Formula	Space group	Case	Functional	Theoretical band gap [eV]	experiment
intermetallic La2IrNi2	Immm	-	PBEsol+DMFT	0.00	-
HfTa2W3C6	P4/mmm	on the lattice of HfTa2Nb3C6	DFT-PBEsol	0.00	-
cesium rubidium iridium oxide CsRb2Ir3O6	Cm	-	DD-r2SCANH	3.61	-
Al2As2GaSb	I-4m2	+0.75% uniaxial strain parallel to [100]	evGW@r2SCAN	1.86	-
zinc indium aluminum oxide ZnInAlO4	Imma	-	DFT-HSE06	3.87	-
BiO2SY	P3m1	-	RS-DDH	3.36	-
Ba2ZnGe	R3m	-	DFT-HSE06	0.00	-
CHf3O2	Immm	(001) plane strained biaxially by +2%	DFT-r2SCAN	0.00	-
barium silicide Ba3Si5	P-62m	-	r2SCAN+D3(BJ)	0.00	-
scandium lead titanium oxide Sc2PbTiO6	R3	(0001) plane strained biaxially by +1.2%	DFT-HSE06	3.72	-
Sn2GeSi	Pmm2	-1.5% uniaxial strain along [010]	DFT-HSE06	0.00	-
lithium silver indium sulfide LiAgIn2S4	I-4	-	DFT-HSE06	2.37	-
AsPRh3	I2_12_12_1	-	DFT-HSE06	0.00	-
Li3VO4	I-42m	-	r2SCANh	5.38	Li3VO4 (Pmn21): optical gap 3.87 eV (single crystal, UV-visible transmission edge)
indium gallium aluminum nitride InGaAl2N4	P-42m	P = 5 GPa	DFT-HSE06	3.30	-
Al5N3P2	R3m	-	DFT-HSE06	0.00	-